Computed values

Ge2SeTe (P3m1), -0.75% uniaxial strain along [11-20]
functional: PBEsol
theoretical lowest direct band-gap energy E_dir: 0.373 eV

2H-WSSe (P6₃mc, #186)
functional: PBE+D3(BJ)
theoretical lowest direct band-gap energy E_dir: 1.721 eV
expt.: WSSe (alloy, P63/mmc): optical gap = 1.77 eV (1 layer, micro-photoluminescence peak)

tetragonal YInN₂ (P4/nmm, #129), +0.75% biaxial strain in the (001) plane
functional: HSE06@PBE
theoretical lowest direct band-gap energy E_dir: 1.920 eV

tetragonal HgP₄ (P4₁2₁2, #92), on the lattice of ZnP4
functional: HSE06@PBE
theoretical lowest direct band-gap energy E_dir: 1.105 eV

rhombohedral LaAuO₂ (R3̄m, #166)
functional: revTPSS
theoretical lowest direct band-gap energy E_dir: 2.772 eV

tetragonal BaTiO₃ (P4mm, #99), +5.4% shear strain between [110] and [001]
functional: PBE0
remark: doubtful: the cells may differ in a second way, such as a distortion that only some of them made, so their differences needn't come from the stated change
theoretical lowest direct band-gap energy E_dir: 4.722 eV
expt.: unstrained BaTiO3 (tetragonal, P4mm): smallest direct gap = 3.13 eV (single crystal, 298 K, from k^2 extrapolation, optical absorption edge)

Pb2P2S7 (C2)
functional: mBJ
theoretical lowest direct band-gap energy E_dir: 2.734 eV

YNaOS (P3m1), on the lattice of YAgOS
functional: PBEsol
theoretical lowest direct band-gap energy E_dir: 2.450 eV

rhombohedral BiAlO3 (R3c)
functional: HSE06
theoretical lowest direct band-gap energy E_dir: 4.041 eV

NaMgSb (P4/nmm)
functional: HSE06
theoretical lowest direct band-gap energy E_dir: 1.796 eV

orthorhombic MgSnTa₂O₈ (Amm2, #38), on the lattice of MgSnV2O8
functional: mBJ
theoretical lowest direct band-gap energy E_dir: 2.996 eV

SiC (R-3m)
functional: PBEsol
theoretical lowest direct band-gap energy E_dir: 1.700 eV
expt.: SiC (cubic, F-43m): smallest direct gap = 6.0 eV (300 K)

geikielite (MgTiO₃) (R3̄, #148)
functional: r²SCAN+rVV10
theoretical lowest direct band-gap energy E_dir: 4.100 eV
expt.: band gap = 3.7 eV (298 K)

rock-salt BaS (Fm-3m), +1.5% biaxial strain in the (001) plane, other dimensions held
functional: PBE
theoretical lowest direct band-gap energy E_dir: 2.315 eV
expt.: unstrained BaS (NaCl type, Fm-3m): smallest direct gap = 3.94 eV (single crystal, 2 K, direct gap at X point)

cooperite (PtS), +1.5% biaxial strain in the (001) plane
functional: GW (G0W0 from PBE)
theoretical lowest direct band-gap energy E_dir: 1.448 eV
expt.: unstrained PtS (P42/mmc): optical gap = 0.8 eV (298 K)

hexagonal InGaS₂ (P6̄m2, #187)
functional: LDA
theoretical lowest direct band-gap energy E_dir: 0.787 eV

monoclinic SiGe (Cm, #8), +4.5% shear strain between [010] and [001]
functional: GFN1-xTB (tight binding)
remark: doubtful: the gap is so narrow that the bands may be crossed or inverted
theoretical lowest direct band-gap energy E_dir: 0.683 eV

HgZnSe2 (P3m1), +2% uniaxial strain along [0001]
functional: HSE06+D3(BJ)
theoretical lowest direct band-gap energy E_dir: 0.712 eV

rhombohedral MgZrO₃ (R3c, #161)
functional: HSE06
theoretical lowest direct band-gap energy E_dir: 6.434 eV

trigonal InGa₇As₈ (P3m1, #156)
functional: PBE0@PBE
theoretical lowest direct band-gap energy E_dir: 1.638 eV

low quartz (SiO₂), -3% biaxial strain in the (0001) plane, other dimensions held
functional: r²SCAN+D4
theoretical lowest direct band-gap energy E_dir: 6.915 eV
expt.: unstrained SiO2 (P42/mnm): optical gap = 8.75 eV (single crystal, 290 K, optical absorption threshold)

rhombohedral Li₃SbTe₃S (R3m, #160)
functional: HSE06
theoretical lowest direct band-gap energy E_dir: 1.093 eV

WMoS3Te (P3m1), +0.75% shear strain between [1-100] and [0001]
functional: GLLB-SC
theoretical lowest direct band-gap energy E_dir: 1.458 eV

GaSc4N5 (I4/m)
functional: HSE06
theoretical lowest direct band-gap energy E_dir: 2.456 eV